DFT results

Compound; Theory; Formation energy [eV per atom]; experiment
Heusler Co2MnSi; r2SCAN; -0.5; formation enthalpy -169 kJ/mol, or -0.439 eV per atom (at 298 K, by direct synthesis calorimetry)